Computed values

According to DFT-PBEsol, a Sb-on-Ge substitution in ordered NiGe₀.₂₅Si₀.₇₅ (No. 146) (1 in 4) has an a-axis lattice constant of 6.385 Å, a c-axis length of 8.031 Å, an average bond length at the dopant site (7 nearest neighbors) of 2.561 Å and a ΔV_atom/V_atom of 2.486 %.
At the DFT-PBEsol level, La₃Pb₇ (No. 65) shows an a-axis lattice constant of 4.730 Å, a lattice parameter b of 25.94 Å, a c-axis length of 4.812 Å, a ρ of 10.51 g cm⁻³, a ⟨dNN⟩ of 3.333 Å and a shortest interatomic distance of 3.243 Å.
At the DFT-r2SCAN level, a Zr-on-Sr substitution in SrAg₂ (No. 74) (1 in 8) shows an a-axis lattice constant of 4.795 Å, a lattice parameter b of 7.614 Å, a c-axis length of 8.143 Å, an average bond length at the dopant site (16 nearest neighbors) of 3.454 Å and a ΔV_atom/V_atom of -3.117 %.
According to PBE+D3(BJ), In3GaSe3S (P3m1) has an a-axis lattice constant of 3.920 Å and a c-axis length of 16.26 Å.
According to DFT-r2SCAN, Sc₂CO (No. 166) has an a-axis lattice constant of 3.243 Å, a c-axis length of 15.88 Å, a ρ of 4.061 g cm⁻³, a ⟨dNN⟩ of 2.277 Å and a shortest interatomic distance of 2.260 Å.
According to DFT-PBE, corundum-type Ga₂O₃ has an a-axis lattice constant of 5.066 Å and a c-axis length of 13.64 Å. In the lab, it shows a = 4.979, c = 13.429 Å (α (corundum type), 297 K, X-ray diffraction).
At the DFT-PBE level, TiMoCN (No. 156) shows an a-axis lattice constant of 2.910 Å, a c-axis length of 5.584 Å, a ρ of 6.888 g cm⁻³, a ⟨dNN⟩ of 2.169 Å and an average bond length from Mo to its 6 closest atoms of 2.160 Å.
According to DFT-PBEsol, Al substituting for Co in ZrCo2 (Fd-3m) (1 in 16) has an a-axis lattice constant of 6.830 Å, an average bond length at the dopant site (6 nearest neighbors) of 2.430 Å and a ΔV_atom/V_atom of 1.477 %.
At the DFT-PBE level, Co₉S₈ (No. 139) shows an a-axis lattice constant of 6.921 Å and a c-axis length of 9.788 Å.
According to DFT-r2SCAN, YAlO₃ (No. 167) has an a-axis lattice constant of 5.259 Å and a c-axis length of 12.63 Å.
According to DFT-PBEsol, TaNbB2 (Amm2) has an a-axis lattice constant of 3.147 Å, a lattice parameter b of 3.270 Å, a c-axis length of 8.664 Å, a ρ of 11.01 g cm⁻³, a ⟨dNN⟩ of 2.134 Å and a shortest interatomic distance of 1.880 Å.
According to DFT-PBEsol, ordered TiSi₀.₅Ge₀.₅ (No. 187) has an a-axis lattice constant of 3.477 Å and a c-axis length of 6.465 Å.
According to rev-vdW-DF2, a F-on-O substitution (next to 4 Sn) in ordered Sn₀.₅Ge₀.₅O (No. 129) (1 in 16) has an a-axis lattice constant of 3.724 Å, a c-axis length of 9.108 Å, an average bond length at the dopant site (4 nearest neighbors) of 2.343 Å and a ΔV_atom/V_atom of -1.600 %.
At the PBE+D3(BJ) level, ordered Mo₀.₅W₀.₅S₂ (No. 187) shows an a-axis lattice constant of 3.151 Å and a c-axis length of 12.10 Å.
According to DFT-r2SCAN, a B-on-C substitution (next to 6 Mo) in NbMo₃C₂N₂ (No. 156) (1 in 8) has an a-axis lattice constant of 2.908 Å, a c-axis length of 11.46 Å, an average bond length at the dopant site (6 nearest neighbors) of 2.220 Å and a ΔV_atom/V_atom of 0.590 %.
At the DFT-PBE level, a Sb-on-Mn substitution in MnHfO₃ (No. 161) (1 in 8) shows an a-axis lattice constant of 5.454 Å, a c-axis length of 14.37 Å, an average bond length at the dopant site (6 nearest neighbors) of 2.307 Å and a ΔV_atom/V_atom of 1.894 %.
At the DFT-PBE level, B substituting for Si in SnSiGe2 (R3m) (14.3% B) shows an a-axis lattice constant of 4.104 Å, a c-axis length of 20.53 Å, an average bond length at the dopant site (4 nearest neighbors) of 2.190 Å and a ΔV_atom/V_atom of -3.290 %.
According to DFT-PBE, a sheet of HfSnSe₄ has an a-axis lattice constant of 3.781 Å, a lattice parameter b of 6.745 Å, a ⟨dNN⟩ of 2.707 Å, a geometric thickness (center to center of the outermost atoms) of 3.187 Å and an average bond length from Hf to its 6 closest atoms of 2.701 Å.
At the PBE+D3(BJ) level, a Te-on-S substitution (next to 3 Mo) in MoVS₄ (No. 187) (1 in 16) shows an a-axis lattice constant of 3.164 Å, a c-axis length of 11.98 Å, an average bond length at the dopant site (3 nearest neighbors) of 2.699 Å and a ΔV_atom/V_atom of 2.724 %.
According to r²SCAN+D3(BJ), BaSnF₄ (No. 129) has an a-axis lattice constant of 4.319 Å, a c-axis length of 10.81 Å, a ρ of 5.468 g cm⁻³, a ⟨dNN⟩ of 2.320 Å and an average spacing between adjacent layers of 10.81 Å. Measurements on it find a = 4.36, c = 11.409 Å (tetragonal, powder, precipitated and leached in water, crystallites about 7 by 21 nm, X-ray diffraction) and a density of 5.15 g/cm³ (tetragonal, X-ray density).
According to DFT-PBEsol, Mg2Ni3Ga (R-3m) has an a-axis lattice constant of 4.958 Å and a c-axis length of 11.37 Å.
According to DFT-r2SCAN, a P-on-N substitution (site 1 of 3) in Ti₈CN₇ (No. 65) (14.3% P) has an a-axis lattice constant of 6.153 Å, a lattice parameter b of 12.26 Å, a c-axis length of 4.385 Å, an average bond length at the dopant site (6 nearest neighbors) of 2.276 Å and a ΔV_atom/V_atom of 7.704 %.
At the DFT (LDA) level, ScYAlN₃ (No. 156) shows an a-axis lattice constant of 3.155 Å, a c-axis length of 7.644 Å, a ρ of 5.113 g cm⁻³, a ⟨dNN⟩ of 2.192 Å and a shortest interatomic distance of 2.124 Å.
At the DFT-PBEsol level, In₄ScAlN₆ (No. 156) shows an a-axis lattice constant of 3.456 Å, a c-axis length of 16.72 Å, a ρ of 5.909 g cm⁻³, a ⟨dNN⟩ of 2.070 Å and an average nearest-neighbor distance for nitrogen atoms of 2.060 Å.
At the PBE+D3(BJ) level, Ga4Te2SeS (P3m1) shows an a-axis lattice constant of 3.899 Å and a c-axis length of 16.08 Å.
According to DFT-PBE, P substituting for O in MgO (I4/mmm) (under +0.8% of biaxial strain in the (001) plane, 1 in 27) has an a-axis lattice constant of 3.032 Å, a c-axis length of 4.329 Å, an average bond length at the dopant site (6 nearest neighbors) of 2.335 Å and a ΔV_atom/V_atom of 2.309 %.
According to DFT-r2SCAN, a Sb-on-Ta substitution in TiTaCN (No. 160) (1 in 7) has an a-axis lattice constant of 3.106 Å, a c-axis length of 15.22 Å, an average bond length at the dopant site (6 nearest neighbors) of 2.227 Å and a ΔV_atom/V_atom of 1.871 %.
At the r²SCAN+D3(BJ) level, HfSn₃S₈ (No. 164) shows an a-axis lattice constant of 7.317 Å, a c-axis length of 5.947 Å, a ρ of 4.764 g cm⁻³, a ⟨dNN⟩ of 2.561 Å and an average spacing between adjacent layers of 5.947 Å.
At the DFT-r2SCAN level, a Sn-on-In substitution in LuPdIn (No. 189) (11.1% Sn) shows an a-axis lattice constant of 7.676 Å, a c-axis length of 3.660 Å, an average bond length at the dopant site (4 nearest neighbors) of 2.772 Å and a ΔV_atom/V_atom of -0.215 %.
At the DFT (LDA) level, GaPO4 (C2221) shows an a-axis lattice constant of 6.829 Å, a lattice parameter b of 6.870 Å, a c-axis length of 6.785 Å, a ρ of 3.436 g cm⁻³, a ⟨dNN⟩ of 1.581 Å and a shortest interatomic distance of 1.535 Å. In the lab, it shows a = 6.967, b = 6.967, c = 6.866 Å (diffraction, on the paper's own axes) and a density of 3.26 g/cm³ (orthorhombic (pseudotetragonal), metastable modification, X-ray density).
According to DFT-r2SCAN, N substituting for O (3-fold site) in LaTi2BiO6 (R32) (1 in 18) has an a-axis lattice constant of 5.686 Å, a c-axis length of 13.21 Å, an average bond length at the dopant site (2 nearest neighbors) of 1.950 Å and a ΔV_atom/V_atom of 0.100 %.
At the DFT-PBE level, an O-on-N substitution in Hf₂ZrCN (No. 160) (1 in 7) shows an a-axis lattice constant of 3.281 Å, a c-axis length of 23.58 Å, an average bond length at the dopant site (6 nearest neighbors) of 2.335 Å and a ΔV_atom/V_atom of -0.145 %.